PBE predicts that B2 ScRu (space group Pm-3m, #221) has a calculated band gap of 0.0 eV.
PBEsol gives Mn2AuSi (space group P4/mmm, #123) a density of states within about 0.4 eV of the Fermi level of 0.684 states/eV per atom and a largest spin moment on one atom of 2.295 μB.
MACE-MPA-0 (machine-learned potential) gives RuCo2Pt3Ni2 (space group P4mm, #99) an energy of formation of 0.0 eV per atom.
In the lab, Si3N4 (P31c) shows a formation enthalpy of -828.7 kJ/mol (powder, 298.15 K, fluorine combustion calorimetry). PBE+D3 gives alpha-Si3N4 (remark: doubtful: it includes the strain energy of another functional's geometry) an energy of formation of -1.2 eV per atom.
r2SCAN predicts that RbKH4N2 (space group Pm) (+1.5% uniaxial strain along [100]) (remark: doubtful) has a hole mass (harmonic mean over directions) of 1.943 m_e.
rev-vdW-DF2 predicts that In2VPO8 (space group Amm2) has a volume of 13 Å³ per atom.
HSE06@PBE predicts that HfSnO4 (space group P2/c) (-3.6% biaxial strain in the (010) plane) has a calculated smallest direct gap of 5.086 eV.
PBEsol predicts that GaBNP (space group P3m1) (on the lattice of InBNP) has an elastic constant C44 of 73.25 GPa, a Poisson's ratio (Hill average) of 0.055, a longitudinal speed of sound in a polycrystal of 7.180 km/s, a transverse speed of sound in a polycrystal of 4.926 km/s and an elastic Debye temperature of 667.3 K.
PBE predicts that MgCd2HgTe4 (space group Cm, #8) has a mean electron mass of 0.06 electron masses.
PBEsol gives Ta3WN4 (space group Imm2, #44) a volume of 10 Å³ per atom.
PBE predicts that Sr3Ti2SnO9 (space group P4/mmm, #123) (under biaxial strain of +1.5% in the (001) plane) has a volume of 13 Å³ per atom.
PBEsol predicts that Li6Cl5I (space group Cmmm, #65) has a hole mass (harmonic mean over directions) of 0.974 m_e.
PBEsol gives ordered Hf0.75Zr0.25Se2 (space group C2/m, #12) (under biaxial strain of -0.8% in the (100) plane) (remark: doubtful: the gap is so narrow that the bands may be crossed or inverted) a calculated band gap of 0.1 eV.
MACE-MPA-0 (machine-learned potential) gives ilmenite-type MnSnO3 ((0001) plane strained biaxially by +3%, remaining dimensions unchanged) an energy relative to the unstrained cell of 26.62 meV/atom and a mean in-plane stress, positive in tension of 10.52 GPa.
HSE06@PBE predicts that tetragonal KSbF6 (space group P42/mcm, #132) (pressure: 5 GPa) has a calculated band gap of 7.7 eV.
LDA predicts that Al3PAs2 (space group Imm2, #44) has a hole mass (harmonic mean over directions) of 0.274 m_e, a shear modulus (Hill average) of 44.92 GPa, a Young's modulus (Hill average) of 113.3 GPa, a Poisson's ratio (Hill average) of 0.261 and a Vickers hardness (empirical estimate) of 6.782 GPa.
PBEsol gives MnNi6Pt (space group P4/mmm) (remark: doubtful) an energy of formation of -0.1 eV per atom.
PBEsol predicts that ordered InP0.75Sb0.25 (space group Cm, #8) has an elastic Debye temperature of 258.6 K.
PET-OMAD-S (machine-learned potential) predicts that InBGaAl2N5 (space group R3m, #160) (remark: without LO-TO splitting) has a top optical phonon of 1105 cm⁻¹.
PBE gives WAs2 (space group P63/mmc, #194) a density of 9.396 g/cm³, a mean distance to the nearest neighbour of 2.491 Å, a lattice constant a of 3.511 Å, a lattice constant c of 11.05 Å and a mean distance from the As site to its first shell of neighbours of 2.468 Å.
LDA predicts that In5PdSn2 (space group Pmm2, #25) has an energy of formation of 0.0 eV per atom.
PBEsol predicts that MgFe2O4 (space group I41/amd, #141) (uniaxially strained by -2.4% along [100], zero transverse strain) has a mean distance to the nearest neighbour of 1.971 Å, a shortest distance from O to its first shell of neighbours of 1.960 Å and a longest distance from O to its first shell of neighbours of 2.048 Å.
Experimentally, unstrained Mg3P2 (Ia-3) has a band gap of 1.6 eV (approximate value). GW (G0W0 from LDA) predicts that Mg3P2 (space group P-3m1, #164) (under biaxial strain of +1% in the (0001) plane) has a calculated smallest direct gap of 2.315 eV.
SevenNet-0 (machine-learned potential) predicts that ordered Hf0.5Zr0.5Se2 (space group Pc, #7) has an energy of formation of -1.2 eV per atom.